Benchmark for AgC3N2H6S (P-1)

Volume: calculated: r2SCAN+rVV10 10.57 Å³/atom | experiment: 11.31 Å³/atom (293 K, diffraction)